Calculated properties

[PBEsol] PdPtGe2 [#31], (010) face, 11.6 Å thin film: work function φ = 4.68 eV
[r2SCAN] Ni2CoSi6 [#164], (10-10) face, 9.8 Å thin film: work function φ = 4.91 eV
[PBEsol] Al4ZnCu [#97], (100) face, 12.2 Å thin film: work function φ = 4.39 eV
[r2SCAN] Ni2BaAs2 [#12], (001) face, 3.9 Å thin film: work function φ = 4.48 eV
[PBE] 1T-TaS2 [#164], 2D sheet, thickness 1 layer: work function φ = 5.05 eV; vs lab value: TaS2 (P-3m1): work function 5.2 eV
[PBE] InTe [#225], (110) face, 6.7 Å thin film: work function φ = 4.46 eV
[PBE] AuCu5, (001) film, about 13 Å thick ({111} on the underlying cubic axes), with Zn for the outermost Cu: work function φ = 4.34 eV
[PBEsol] CrVSe2 [#164], (10-10) face, 6.3 Å thin film (remark: not the ground state): work function φ = 4.57 eV
[r2SCAN+SOC] Sn4Pt [#68], (001) face, 9.6 Å thin film: work function φ = 4.44 eV; vs lab value: Sn4Pt (orthorhombic Sn4Pt, Ccce): work function 4.7 eV (film, (010) face, photoemission secondary electron cut-off)
[PBEsol] MnP-type IrSi, (100) face, 11.1 Å thin film: work function φ = 5.04 eV; vs lab value: IrSi (Pnma): work function 5.08 eV (photoemission in UHV)
[revPBE] Al4Ti [#71], (001) face, 21.1 Å thin film: work function φ = 4.58 eV
[PBEsol] C40 NbSi2, (0001) face, 6.6 Å thin film: work function φ = 4.13 eV; vs lab value: NbSi2 (P6222): work function 4.19 eV (298 K)
[LDA] MnP-type PdSi [Pnma], (010) surface, 3.5 Å film: work function φ = 4.71 eV
[PBE] AgAu [#166], (11-20) face, 4.4 Å thin film: work function φ = 4.78 eV
[PW91] ordered CuHg0.5Zn0.5 [#47], (110) face, 6.4 Å thin film: work function φ = 4.64 eV
[PBEsol] PdNiGe2 [Pmn21], (100) surface, 5.3 Å film: work function φ = 4.46 eV
[PBEsol] IrRu [#123], (110) face, 9.6 Å thin film: work function φ = 5.48 eV
[PBEsol] WCoP [#62], (001) face, 6.7 Å thin film: work function φ = 4.34 eV
[PBEsol] TaN, (11-20) slab, slab thickness of about 7 Å: work function φ = 4.48 eV
[RPBE] WS2, As(S) in a sheet, 12.5% As substitution: work function φ = 5.60 eV
[PBEsol] In3Sc2YN6 [#12], (100) face, 14.7 Å thin film: work function φ = 4.32 eV
[PBE] InAgAu3 [#156], (11-20) face, 4.6 Å thin film: work function φ = 4.72 eV
[PBE] rock-salt ZnO [Fm-3m], (110) surface, 7.7 Å film: work function φ = 5.00 eV; vs lab value: ZnO (P63mc): work function 4.65 eV
[PBEsol] NiPdCoFe3 [#8], (010) face, 7.2 Å thin film: work function φ = 4.70 eV
[LDA] SnHfS2Se2 [#6], 2D sheet, thickness 1 layer (remark: doubtful): work function φ = 6.02 eV
[TPSS] LiSbSe2, Sn(Sb) in a sheet, doped with 12.5% tin, biaxially strained in-plane by +1% (remark: doubtful): work function φ = 4.62 eV
[PBEsol] Au, (110) slab, ~13 Å thick, outermost Au replaced by Ag: work function φ = 4.35 eV
[PBEsol] Ni [#225], (001) face, 12.1 Å thin film: work function φ = 5.06 eV; vs lab value: work function 5.22 eV ((001) face)
[RPBE] zinc-blende FeN [#216], (110) face, 8.9 Å thin film (remark: doubtful): work function φ = 4.81 eV
[PBEsol] SrSi2 [#164], (11-20) face, 7.9 Å thin film: work function φ = 3.54 eV
[PBE+D3(BJ)] SnTiS2Se2 [#6], 2D sheet, 2 monolayers (remark: doubtful): work function φ = 5.74 eV
[PBE] HfSi [P63/mmc], (10-10) surface, 12.9 Å film: work function φ = 4.48 eV